First-principles data

- GaAl2As3 (gallium aluminum arsenide) in Imm2: SCAN calculated energy band gap 1.72 eV
- Cu2S3TeV in Cm, under biaxial strain of -0.75% in the (001) plane: mBEEF calculated energy band gap 0.00 eV
- Ca2AlNbO6 (calcium aluminum niobium oxide) in I4/m, with the lattice vectors of Sr2AlNbO6: DD-r2SCANH+SOC calculated energy band gap 5.69 eV
- CuAu-ordered Ga0.5Al0.5N, under +3.38% shear between [100] and [001]: DFT (PBEsol) calculated energy band gap 2.73 eV
- PtS2Se2Zr in P-3m1: rVV10 (remark: doubtful: the gap is so narrow that the bands may be crossed or inverted) calculated energy band gap 0.11 eV
- ordered Cu2Sn0.5Si0.5S3 in Cm: HISS calculated energy band gap 2.20 eV; vs measured: Cu2Sn0.5Si0.5S3 (alloy, Cc): band gap = 1.4 eV
- ordered W0.5Mo0.5Al in Pm, with the lattice vectors of WMoNi2: HSEsol calculated energy band gap 0.00 eV
- InSbGeS4 in R3m: DFT-LDA calculated energy band gap 0.83 eV